Simulation summary

crystal & space group & case & experiment & theory & remark & result \\
\hline
orthorhombic Cu$_2$S$_3$ & Fdd2 & - & - & GGA-PBEsol & - & G$_{VRH}$ 27.04 GPa; Young's modulus (Voigt–Reuss–Hill average) 73.42 GPa; Poisson's ratio (Hill) 0.358; isotropic aggregate V$_P$ 5.360 km s⁻¹; isotropic aggregate V$_S$ 2.521 km s⁻¹ \\
SrO & P63/mmc & started as wurtzite & SrO (Fm-3m): shear modulus 58.7 GPa (300 K, Hill average of single-crystal elastic constants), Young's modulus 142.3 GPa (300 K, Hill average of single-crystal elastic constants); SrO (cubic, Fm-3m): Poisson's ratio 0.21 (293 K, polycrystal average from single-crystal data) & PET-OMAD-S (machine-learned potential) & - & G$_{VRH}$ 24.61 GPa; Young's modulus (Voigt–Reuss–Hill average) 66.48 GPa; E − E$_{rocksalt}$ 69.53 meV atom⁻¹; Poisson's ratio (Hill) 0.350 \\
monoclinic Ag$_2$CdSnS$_2$Se$_2$ & C2 & - & - & GGA-PBEsol & - & G$_{VRH}$ 14.52 GPa; Young's modulus (Voigt–Reuss–Hill average) 40.15 GPa; Poisson's ratio (Hill) 0.382; isotropic aggregate V$_P$ 3.729 km s⁻¹; isotropic aggregate V$_S$ 1.629 km s⁻¹; Debye temperature from elastic wave velocities 186.4 K \\
rhombohedral vanadium aluminium carbide (V$_2$AlC) & R-3m & - & V2AlC (P63/mmc): shear modulus 116 GPa (polycrystal, ultrasonic speeds of sound), Young's modulus 235 GPa & PET-OMat-S (machine-learned potential) & - & G$_{VRH}$ 76.78 GPa; Young's modulus (Voigt–Reuss–Hill average) 197.2 GPa; elastic constant C$_{11}$ 296.7 GPa; elastic constant C$_{12}$ 77.91 GPa; elastic constant C$_{13}$ 78.45 GPa; elastic constant C$_{33}$ 308.8 GPa \\
Sr6SeSTe4 & C2/m & - & - & MACE-MPA-0 (machine-learned potential) & - & G$_{VRH}$ 22.07 GPa; Young's modulus (Voigt–Reuss–Hill average) 54.66 GPa; highest zone-center phonon frequency of the computed cell 188.7 cm-1; alloy formation enthalpy from the P-3m1 parent compounds Sr$_3$SeTe$_2$ and Sr$_3$STe$_2$ 0.949 meV atom⁻¹; Poisson's ratio (Hill) 0.238; isotropic aggregate V$_P$ 3.764 km s⁻¹ \\
hexagonal Mo$_4$AlGeC$_2$ & P-6m2 & - & - & PET-MAD-S 1.6 (machine-learned potential) & - & G$_{VRH}$ 99.93 GPa; Young's modulus (Voigt–Reuss–Hill average) 250.8 GPa; elastic constant C$_{11}$ 281.7 GPa; elastic constant C$_{12}$ 98.74 GPa; elastic constant C$_{13}$ 121.2 GPa; elastic constant C$_{33}$ 292.4 GPa \\
rhombohedral MgInCu$_3$Ag & R3m & - & - & PET-OMAD-S (machine-learned potential) & - & G$_{VRH}$ 38.84 GPa; Young's modulus (Voigt–Reuss–Hill average) 102.9 GPa; elastic constant C$_{11}$ 153.2 GPa; elastic constant C$_{12}$ 72.56 GPa; elastic constant C$_{13}$ 67.74 GPa; elastic constant C$_{33}$ 157.8 GPa \\
monoclinic InGa$_3$NAs$_3$ & Cm & - & - & GGA-PBEsol & - & G$_{VRH}$ 36.06 GPa; Young's modulus (Voigt–Reuss–Hill average) 93.12 GPa; highest zone-center phonon frequency of the computed cell 506.4 cm-1; alloy formation enthalpy from the Cm parent compounds Ga$_4$NAs$_3$ and In$_4$NAs$_3$ 49.42 meV atom⁻¹; Poisson's ratio (Hill) 0.291; Vickers hardness H$_V$ from an empirical formula 5.445 GPa \\
trigonal Mg$_3$CoMn$_6$O$_{16}$ & P3m1 & - & - & r2SCAN meta-GGA & not the ground state & G$_{VRH}$ 75.77 GPa; Young's modulus (Voigt–Reuss–Hill average) 197.1 GPa; highest zone-center phonon frequency of the computed cell 732.8 cm-1; maximum local spin moment 2.639 μ_B; alloy formation enthalpy from the P63mc parent compounds Mg$_2$Mn$_3$O$_8$ and Co$_2$Mn$_3$O$_8$ -5.188 meV atom⁻¹; Poisson's ratio (Hill) 0.300 \\
SrPd2In & R-3m & - & - & MACE-MPA-0 (machine-learned potential) & - & G$_{VRH}$ 23.38 GPa; Young's modulus (Voigt–Reuss–Hill average) 59.86 GPa; elastic constant C$_{11}$ 106.2 GPa; elastic constant C$_{12}$ 44.90 GPa; elastic constant C$_{13}$ 20.35 GPa; elastic constant C$_{33}$ 55.73 GPa \\
orthorhombic TaVIn & Imma & - & - & MACE-MPA-0 (machine-learned potential) & - & G$_{VRH}$ 76.03 GPa; Young's modulus (Voigt–Reuss–Hill average) 194.9 GPa; Poisson's ratio (Hill) 0.282; isotropic aggregate V$_P$ 4.795 km s⁻¹; isotropic aggregate V$_S$ 2.643 km s⁻¹; Debye temperature from elastic wave velocities 336.9 K \\
Li4OBrI & I4mm & - & - & SevenNet-l3i5 (machine-learned potential) & doubtful: it relaxed to a cell whose proportions differ from the given one's by over 8% & G$_{VRH}$ 8.79 GPa; Young's modulus (Voigt–Reuss–Hill average) 20.98 GPa; elastic constant C$_{11}$ 60.29 GPa; elastic constant C$_{12}$ 16.16 GPa; elastic constant C$_{13}$ 6.39 GPa; elastic constant C$_{33}$ 3.04 GPa \\
Cs2NiF5 & P4/mmm & - & - & MACE-MPA-0+D3(BJ) (machine-learned potential) & doubtful: it relaxed to a cell whose proportions differ from the given one's by over 8% & G$_{VRH}$ 7.92 GPa; Young's modulus (Voigt–Reuss–Hill average) 21.51 GPa; highest zone-center phonon frequency of the computed cell 519.5 cm-1; Poisson's ratio (Hill) 0.358; isotropic aggregate V$_P$ 2.969 km s⁻¹; isotropic aggregate V$_S$ 1.397 km s⁻¹ \\
Pd2InGa & P4/mmm & - & - & SevenNet-l3i5 (machine-learned potential) & - & G$_{VRH}$ 11.78 GPa; Young's modulus (Voigt–Reuss–Hill average) 34.23 GPa; elastic constant C$_{11}$ 129.8 GPa; elastic constant C$_{12}$ 124.9 GPa; elastic constant C$_{13}$ 110.8 GPa; elastic constant C$_{33}$ 134.0 GPa \\
CaSnTe2 & P4/mmm & - & - & DFT-LDA & - & G$_{VRH}$ 26.51 GPa; Young's modulus (Voigt–Reuss–Hill average) 67.49 GPa; elastic constant C$_{11}$ 86.36 GPa; elastic constant C$_{12}$ 50.99 GPa; elastic constant C$_{13}$ 9.75 GPa \\
rhombohedral MgSrPdAg & R3m & - & - & SevenNet-0 (machine-learned potential) & - & G$_{VRH}$ 18.37 GPa; Young's modulus (Voigt–Reuss–Hill average) 48.26 GPa; elastic constant C$_{11}$ 82.32 GPa; elastic constant C$_{12}$ 40.75 GPa; elastic constant C$_{13}$ 23.49 GPa; elastic constant C$_{33}$ 59.58 GPa \\